DFT results

## Ge3SiS8 (I-4)
optB86b-vdW results
total magnetic moment per atom: 0.00 μB per atom

## Ba2La2MgTi3O12 (R-3)
Meep, on r²SCAN with the gap of HSE06 results
extinction ratio of the wire-grid polariser at a wavelength of 193 nm: 32.3 dB
transmittance of the wire-grid polariser at a wavelength of 193 nm: 30 %

## tantalum oxide phosphate (Imm2, #44)
r²SCAN results
volume: 11.8 Å3/atom
experimental value: TaO(PO4) (P21/c): volume = 14.08 Å³/atom (diffraction)

## iron diantimonide (Pnnm, #58)
r²SCAN results
maximum local magnetic moment: 2.13 μ_B
magnetisation μ_0M: 0.00 T
absolute value of the spin polarization at E_F: 0.00 %
energetic preference for ferromagnetism over the lowest-lying alternative ordering: -24 meV per magnetic atom

## iron thiogermanate (I-4, #82)
HSE results
calculated minimum direct band gap: 2.45 eV
experimental value: Fe2GeS4 (Pnma): band gap = 1.36 eV (direct)

## Cd4Sb4AsP3 (C2, #5)
r²SCAN results
crystallographic density D_x: 5.15 g/cm3
formation energy with respect to competing phases: 61 meV per atom
cohesive energy (E_coh): 2.36 eV/atom

## barium copper oxide (Ba2CuO4) (I4/mmm, #139)
r²SCAN results
ΔE_f: -1.94 eV/atom

## Ti8C2N (C2/m)
r²SCAN results
volume: 13.9 Å3/atom